DFT results

BC8 Si, ε_[001] = +3.6%, uniaxial by HISS -> volume 18 Å³ per atom; vs experimental value: unstrained Si (Ia-3): volume 18.26 Å³/atom (diffraction)
tetragonal UNi5Si3 (#123) by PET-OMat-S (machine-learned potential) -> lowest optical phonon at the zone centre (negative if imaginary) 38.32 cm⁻¹
monoclinic Sr2SiCN4 (#12), (001) biaxial strain, ε = -0.8% by MACE-MPA-0 (machine-learned potential) -> energy relative to the unstrained cell 0.433 meV/atom, mean in-plane stress, positive in tension -0.438 GPa
Ca2Au4GaGe3 (P-4m2), at 2 GPa by PBEsol+SOC (remark: doubtful: the average over energy may be far from the value at the Fermi level itself, and can even change the other way) -> density of states within about 0.2 eV of the Fermi level 0.392 states/eV per atom
tetragonal VRh8 (#139) by GFN1-xTB (tight binding) (remark: without LO-TO splitting) -> highest zone-center phonon 221 cm⁻¹
orthorhombic CoPdPt (#44) by MS0 -> magnetic moment 0.9 μB per atom
thortveitite (Sc2Si2O7) (#12) by HSE06+BSE -> binding energy of the lowest direct exciton 1.132 eV, refractive index at 589 nm with excitons 1.910; vs experimental value: refractive index 1.754 (at 589 nm, least principal value)
orthorhombic NbIr2Co (#63) by DFT-r2SCAN -> volume 14 Å³ per atom